Calculated properties

Crystal & Symmetry & System & Functional & Result & observed \\
\hline
SnGeSiN4 & Imma & - & SCAN & theoretical minimum direct band gap 1.343 eV & - \\
Al$_4$AsP$_2$Sb & #25 & under 2 GPa pressure & r2SCAN & theoretical minimum direct band gap 0.961 eV & - \\
Tl2Ga2S3Te & P3m1 & at 1.5 GPa & GW (G0W0 from PBE) & theoretical minimum direct band gap 0.281 eV & - \\
Cl$_4$K$_2$RbTl & #10 & - & DD-RSH-CAM & theoretical minimum direct band gap 6.949 eV & - \\
H$_2$HfSe & #166 & ε$_{biax}$ = -3% in the (0001) plane & HSE06+D3 & theoretical minimum direct band gap 1.550 eV; strain-induced change in total energy 20.40 meV/atom; average in-plane normal stress (+ tensile, − compressive) -9.024 GPa & - \\
AlAsInP & #25 & under biaxial strain of +3% in the (001) plane, other dimensions fixed & r2SCAN & theoretical minimum direct band gap 1.243 eV & - \\
InGa4Sb5 & Imm2 & on the lattice of InAl4Sb5 & HSE06 & theoretical minimum direct band gap 0.430 eV & - \\
delafossite AgGaO$_2$ & #166 & - & DD-r2SCANH & theoretical minimum direct band gap 3.912 eV & AgGaO2 (β, cristobalite structure, Pna21): band gap 2.18 eV \\
Te2O3F2 & P-1 & - & HSE06+D3(BJ) & theoretical minimum direct band gap 4.891 eV & - \\
AsB$_6$P$_2$Sb$_3$ & #156 & - & r2SCAN0 & theoretical minimum direct band gap 2.279 eV & - \\
Al$_3$As$_3$GaP & #8 & ε$_{biax}$ = -1.5% in the (010) plane & r2SCAN0 & theoretical minimum direct band gap 3.306 eV & - \\
Be$_2$P$_3$SbSi$_2$ & #5 & - & r2SCAN+D3(BJ) & theoretical minimum direct band gap 1.119 eV & - \\
OSn & #31 & - & r2SCAN+rVV10 & theoretical minimum direct band gap 2.357 eV & OSn (P4/nmm): smallest direct gap 2.27 eV \\
ZrHfSe4 & C2/m & - & HSE06 & theoretical minimum direct band gap 1.047 eV & - \\
BiBrCa$_2$ & #166 & - & MN15 & theoretical minimum direct band gap 1.793 eV & - \\
GeHfO$_8$Pb$_2$ & #47 & at the lattice parameters of HfSn$_2$GeO$_8$ & r2SCAN & theoretical minimum direct band gap 1.160 eV & - \\
N$_2$O$_2$Pt & #166 & ε$_{biax}$ = +1.5% in the (0001) plane & HSE06+D3 & theoretical minimum direct band gap 3.872 eV; strain-induced change in total energy 4.876 meV/atom; average in-plane normal stress (+ tensile, − compressive) 4.021 GPa & - \\
Bi$_2$O$_7$Si$_2$ & #12 & under 3 GPa pressure & HSE06 & theoretical minimum direct band gap 3.612 eV & - \\
B$_2$CSe & #122 & at the lattice parameters of B$_2$CS & PBEsol & theoretical minimum direct band gap 0.496 eV & - \\
BaN$_2$Si & #122 & ε$_{biax}$ = +1.6% in the (110) plane & evGW0@r2SCAN & theoretical minimum direct band gap 3.761 eV & unstrained BaN2Si (Cmce): band gap 4.1 eV (powder, diffuse reflectance) \\
Al$_3$InS$_6$ & #146 & at the lattice parameters of Sc$_3$InS$_6$ & r2SCAN+rVV10+SOC & theoretical minimum direct band gap 1.686 eV & - \\
Al$_5$GaP$_6$ & #25 & - & HSE06 & theoretical minimum direct band gap 2.297 eV & - \\
β-cristobalite O$_2$Si & #122 & under uniaxial strain of -1% in the [110] direction & LDA & theoretical minimum direct band gap 5.750 eV & unstrained O2Si (P42/mnm): optical gap 8.75 eV (single crystal, 290 K, optical absorption threshold) \\
CaSr2As2 & P-3m1 & - & HSEsol & theoretical minimum direct band gap 1.141 eV & - \\